Calculated properties

r2SCAN meta-GGA run on orthorhombic Mn2Y5C7 (Cmmm) finished: atomic volume = 14 Å3/atom
r2SCAN meta-GGA run on orthorhombic Zn6La5Ba (Cmmm) finished: atomic volume = 27 Å3/atom
r2SCAN meta-GGA run on stillwellite-type PrSiBO5 (P3_1) finished: atomic volume = 11 Å3/atom
r2SCAN meta-GGA run on monoclinic SnScCuS3 (P2_1/m) finished: atomic volume = 20 Å3/atom
r2SCAN meta-GGA run on tetragonal Pt3NiSc2Si4 (P-4m2) finished: atomic volume = 16 Å3/atom
r2SCAN meta-GGA run on tetragonal Ir4LaB4 (P4_2/n) finished: atomic volume = 13 Å3/atom [expt.: volume = 12.99 Å³/atom (diffraction)]
r2SCAN+rVV10 run on rhombohedral AgLaSeS (R-3m) finished: atomic volume = 25 Å3/atom
r2SCAN+rVV10 run on orthorhombic AgNdBaS3 (Cmcm) finished: atomic volume = 25 Å3/atom